Computed values

r²SCAN+rVV10 gives BaSrNBr (R-3m) an energy of formation of -1.52 eV/atom.

DFT-HSE06 gives GaAl2N3 (Cm) a theoretical least direct gap of 4.68 eV and a theoretical band gap with spin-orbit coupling of 4.68 eV. Experiment gives GaAl2N3 (alloy, P63mc) a band gap of 4.87 eV (film, optical transmittance and reflectance).

DFT-r2SCAN gives a (001)-oriented surface of RaPd3P2 (C2/m) a surface energy of 0.65 J/m2.

DFT-r2SCAN gives Fe3Zn5 (Cmmm) an energy of formation of -0.01 eV/atom.

r²SCAN+rVV10 gives Tl2MnSiTe4 (I-42m) a volume of 31.0 Å³/atom.

the RPA on formation and cohesion (on r²SCAN's orbitals) predicts that Sb2Se5 (Fdd2) has a cohesive energy by the RPA of 2.61 eV per atom and a formation energy by the RPA of -0.14 eV per atom.

DFT-r2SCAN gives a (041)-oriented surface of ZrNiZn4 (Cmcm) (nonmagnetic calculation) a surface energy of 1.53 J/m2.

DFT-HSE06 predicts that Mg2ZnO3 (P-3m1) has a theoretical least direct gap of 5.08 eV.

PET-MAD gives Hf2CoAl8 (P4/mmm) (temperature: 1600) a difference between the largest and the smallest expansion along the cell's axes, from 300 K to 1600 K, in dynamics under a universal potential of 3.0 10⁻⁶/K.

DFT-r2SCAN predicts that the (011) surface of ZrAsTe (Immm) has a work function of 5.12 eV.

DFT-r2SCAN gives BaAlGe5O2N7 (P1) a volume of 13.9 Å³/atom.

DFT-r2SCAN gives Be2Sn2As3P (C2) a bulk modulus of 71 GPa.

DFT-HSE06 gives Sc3RhO6 (R-3) a theoretical band gap of 3.85 eV.

DFT-r2SCAN gives CsCl-type MnNi a magnetisation μ0M in r2SCAN of 2.25 T.

DFT-r2SCAN gives GdBO3 (C2/c) a shear modulus of 95 GPa and a Young's modulus of 241 GPa.

DFT-r2SCAN predicts that Ca12Be17O29 (F-43m) has a theoretical band gap of 4.05 eV.